Simulation summary

According to DFT-PBEsol, orthorhombic InHf3P (space group No. 63) (+0.8% uniaxial strain along [010]) has a cell volume per atom of 20.3 A^3/atom.

At the DFT (LDA) level, CdI2-type nickel dioxide (+1.12% shear strain between [11-20] and [1-100]) (remark: doubtful) shows a conduction-band effective mass of 0.65 m_e.

At the PET-MAD-S 1.6 (machine-learned potential) level, hexagonal Ti2PSn (space group No. 194) shows an elastic tensor component C44 of 111.4 GPa, a polycrystalline Poisson's ratio ν (Hill average) of 0.276, a longitudinal wave velocity of the polycrystalline aggregate of 5.676 km/s, a polycrystalline transverse sound velocity of 3.156 km/s and a Debye temperature (elastic) of 400.2 K.

According to vdW-DF-cx, tetragonal Ga2ZnCuAu4 (space group No. 123) has a D(E) averaged from about 0.2 eV below to about 0.2 eV above E_F of 0.295 states/eV per atom.

According to MACE-MPA-0+D3(BJ) (machine-learned potential), orthorhombic ZnMg3CsPAs2 (space group No. 25) has a formation energy of -0.55 eV/atom.

According to PET-OMat-S (machine-learned potential), rhombohedral InSc2Se (space group No. 166) (remark: without LO-TO splitting) has a highest phonon wavenumber at q = 0 (without LO–TO splitting) of 253 cm^-1.

At the r2SCAN+D3(BJ) level, triclinic C14H8CuN6O2 (space group No. 2) (at 3 GPa) shows a cell volume per atom of 9.0 A^3/atom. Experimentally, C14H8CuN6O2 (P-1) at ambient pressure has a volume of 10.46 Å³/atom (100 K, diffraction).

At the DFT-PBEsol level, rhombohedral Ni3PtLa2 (space group No. 166) shows a bulk modulus B of 129 GPa.

According to DFT-HSE06, rhombohedral Ta4C3P (space group No. 166) has a lowest zone-center optical phonon frequency (negative if imaginary) of 74.88 cm^-1.

According to DFT-HSE06, orthorhombic Al5Ni6Ge (space group No. 65) has a calculated band gap E_g of 0.00 eV.

According to DFT-PBEsol, Ni3In2Bi (space group P6/mmm) (P6/mmm order with 33% unlike pairs) (remark: doubtful: a label or description may not fit the structure that was computed) has a D(E) averaged from about 0.4 eV below to about 0.4 eV above E_F of 0.503 states/eV per atom and an E − E(P-6m2 ordering) of 20.82 meV atom⁻¹.

At the DFT-PBEsol level, Zr8Rh2FeNi (space group P4212) (-0.75% biaxial strain in the (001) plane) shows a cell volume per atom of 18.4 A^3/atom.

According to OFR2, hexagonal SnGaCa (space group No. 194) has a D(E) averaged from about 0.4 eV below to about 0.4 eV above E_F of 0.156 states/eV per atom.

According to WC, Sc3NiGa3Ge2 (space group P-62m) has a calculated band gap E_g of 0.00 eV.

According to SG4, tetragonal BiHfMg (space group No. 129) (remark: without LO-TO splitting) has a highest phonon wavenumber at q = 0 (without LO–TO splitting) of 232 cm^-1.

At the DFT (LDA) level, RbMnTe2 (space group I-4m2) shows a cell volume per atom of 30.8 A^3/atom.

According to CHGNet 0.3.0 (machine-learned potential), trigonal Sn2In3Ni4Sb (space group No. 156) (-2.4% biaxial strain in the (0001) plane) has a cell volume per atom of 19.0 A^3/atom.

At the EAM (force field) level, orthorhombic PdFe3 (space group No. 71) (remark: without LO-TO splitting) shows a highest phonon wavenumber at q = 0 (without LO–TO splitting) of 305 cm^-1.

At the PBEsol+DMFT level, Nb2SnReSe8 (space group Cm) (+1.5% uniaxial strain along [010]) shows a long-time d-shell moment in the paramagnet (maximum over sites) of 0.166 μ_B, a largest instantaneous d-shell magnetic moment of 1.705 μ_B and a m*/m_band of 1.093.

At the DFT-PBEsol level, monoclinic Fe2CuSe4 (space group No. 12) shows a longitudinal wave velocity of the polycrystalline aggregate of 4.182 km/s, a polycrystalline transverse sound velocity of 1.907 km/s and a Debye temperature (elastic) of 252.8 K.

According to DFT-PBEsol, trigonal WV3Si2C6 (space group No. 156) (P3m1 order with 8% unlike pairs) has a largest on-site spin moment of 0.040 μ_B, an energy per atom referenced to the P3m1-ordered phase with 0% unlike pairs of -1.122 meV atom⁻¹ and a spin polarization ratio near the Fermi energy of 2.71 %.

According to HISS+SOC, tetragonal Lu2Pb2O5 (space group No. 123) (on the lattice of Ba2Lu2O5) has a conduction-band effective mass of 0.35 m_e.

At the DFT-HSE06 level, orthorhombic Cs2SeS2 (space group No. 36) (-1% uniaxial strain along [001]) shows a conduction-band effective mass of 0.62 m_e.

At the r2SCAN-L level, triclinic Bi2In4Se9 (space group No. 2) (remark: doubtful: it includes the strain energy of another functional's geometry) shows a formation energy of -0.55 eV/atom.